{"formula": "Ta3NaO8", "sg": "Ibam", "xc": "DFT-r2SCAN", "net spin moment [μ_B/atom]": 0.00}
{"formula": "Ti4CN3", "sg": "I4/mmm", "xc": "r2SCAN-L", "net spin moment [μ_B/atom]": 0.00}
{"formula": "ZnCa3O4", "sg": "Cm", "xc": "DFT-HSE06", "cell volume per atom [Å^3/atom]": 15.3}
{"formula": "spinel Cr2MgO4(310) surface", "xc": "DFT-r2SCAN", "remark": "may be polar", "surface energy per unit area [J/m2]": 2.04}
{"formula": "Pt4NaGe2", "sg": "P4_2/mnm", "xc": "r2SCAN, harmonic", "maximum phonon energy ħω_max (r²SCAN) [1/cm]": 242, "DFT (r2SCAN) frequency of the lowest-lying period-doubling lattice mode (imaginary taken as negative) [1/cm]": 33, "ω_upper/ω_lower of the lowest phonon gap (r2SCAN, 1 if none)": 1.21, "single-axis r.m.s. atomic displacement √⟨u²⟩ of Ge at T = 0 K (r2SCAN meta-GGA) [Å]": 0.0393, "average vibrational frequency of Ge (r2SCAN) [1/cm]": 183, "mean force constant of Ge (r2SCAN) [N/m]": 158}
{"formula": "TmTa2N4", "sg": "Cmcm", "xc": "DFT-r2SCAN", "ΔEf [eV atom⁻¹]": -1.61}
{"formula": "wurtz-stannite CdAg2GeS4(120) surface", "xc": "DFT-r2SCAN", "remark": "perhaps lowered by a distortion", "surface energy per unit area [J/m2]": 0.25}
{"formula": "Hg2GeS4", "sg": "I-42m", "xc": "DFT-HSE06", "calculated E_gap [eV]": 2.03}
{"formula": "β-Fe2O3", "xc": "PBEsol+DMFT at 600 K with no U on the anions, paramagnetic, at long wavelengths", "DMFT refractive index n in the long-wavelength limit": 1.92, "measured": "Fe2O3 (hematite, R-3c): refractive index = 3.15"}
{"formula": "C15 Al2Ca", "sg": "Fd-3m", "xc": "DFT-r2SCAN", "net spin moment [μ_B/atom]": 0.00}
{"formula": "Sb3OS3", "sg": "P6_3/m", "xc": "r2SCAN+rVV10", "density ρ [g cm⁻³]": 4.75, "energy above the convex hull of competing phases [meV atom⁻¹]": 168, "crystal binding energy relative to isolated atoms [eV atom⁻¹]": 3.31, "electronic density of states at the Fermi level N(EF) [per eV per atom]": 0.18}
{"formula": "Y2CSe", "sg": "P63/mmc", "case": "temperature: 300", "xc": "DFT-r2SCAN", "κL,c(300 K) from DFT (r2SCAN) + phonon BTE [W/m-K]": 7.99, "r2SCAN isotope effect P = (κ_pure − κ_nat)/κ_nat on the lattice thermal conductivity at 300 K [%]": 4.0}
{"formula": "Ga8CoSc2(101) surface", "sg": "P4/mmm", "case": "non-spin-polarized", "xc": "DFT-r2SCAN", "surface energy per unit area [J/m2]": 1.25}
{"formula": "MoPdO4", "sg": "P-1", "xc": "r2SCAN+U", "κph,a (300 K, r2SCAN+U BTE) [W/m-K]": 10.59, "lattice contribution to the thermal conductivity along b at 300 K (Peierls–Boltzmann equation, r2SCAN with a Hubbard U correction) [W/m-K]": 12.46, "κph ∥ c (300 K, BTE, r2SCAN with Hubbard U) [W/m-K]": 10.63, "maximum directional κL at 300 K from the r2SCAN+U phonon Boltzmann transport equation [W/m-K]": 15.99, "mean free path at which the normalized cumulative κph reaches 0.5 at 300 K in r²SCAN+U BTE calculations [nm]": 65.1, "directionally averaged isotopically pure lattice thermal conductivity κ_lat at 300 K from the Boltzmann transport equation with r²SCAN+U [W/m-K]": 12.31}
{"formula": "CuZn2GaTe4", "sg": "I-42m", "xc": "AMSET without the carriers' screening of phonons (r2SCAN's bands fitted to HSE06's, with spin-orbit coupling)", "ratio of POP to total scattering rate for holes in the pristine crystal at T = 900 K [%]": 92, "p-type power factor anisotropy at 900 K (AMSET, best-axis peak over worst-axis value at the same doping)": 1.1, "doping-optimised p-type AMSET power factor along the most favourable axis at 900 K [μW/(cm K²)]": 25.8, "p-type conductivity at p = 10¹⁹ cm⁻³ and 900 K (AMSET) [S/cm]": 48, "hole drift mobility μ computed using AMSET at a carrier density of 10¹⁹ cm⁻³ and 900 K [cm2/V·s]": 30}
{"formula": "orthorhombic CoLa2O4", "xc": "DFT-HSE06", "calculated smallest valence-to-conduction band separation at the same k-point [eV]": 3.07, "calculated Eg^SOC [eV]": 3.05}
{"formula": "ordered W0.25Mo0.75", "sg": "Fm-3m", "xc": "r2SCAN, with independent particles", "Im(ñ) of the film at 193 nm": 3.33, "refractive index n of the film at 193 nm": 1.05, "film thickness required to reach an optical density of 3 at 193 nm [nm]": 33}
{"formula": "Sc2Se3O10", "sg": "P2_1/c", "xc": "r2SCANh", "high-frequency dielectric constant": 3.14, "frequency of the lowest Γ-point optical mode [1/cm]": 45, "ω_max(Γ) with LO–TO splitting [1/cm]": 1000}
{"formula": "SnAgTe2", "sg": "P4/mmm", "xc": "r2SCAN+rVV10", "ΔEf [eV atom⁻¹]": -0.14}
{"formula": "Sc2MgSe4 spinel", "xc": "DFT-HSE06", "calculated E_gap [eV]": 2.03, "measured": "optical gap = 2.3 eV (a weak edge, below a stronger one near 2.8 eV, at 295 K, from a Tauc plot of absorption, on a powder)"}
{"formula": "CrTiN2", "sg": "R-3m", "xc": "r2SCAN+U", "ΔEf [eV atom⁻¹]": -1.12}
{"formula": "Ru9Pa3B2", "sg": "P-3m1", "xc": "Meep, on r2SCAN", "polarization extinction ratio (PER) of the wire grid at 193 nm [dB]": 20.2, "optical transmission through the wire-grid polarizer (WGP) at 193 nm [%]": 36}
{"formula": "Ag2SiS3(100) surface", "sg": "P2_1/c", "xc": "r2SCAN+rVV10", "surface energy per unit area [J/m2]": 0.46}
{"formula": "6H-MnSrO3", "xc": "DFT-r2SCAN", "cell volume per atom [Å^3/atom]": 11.3}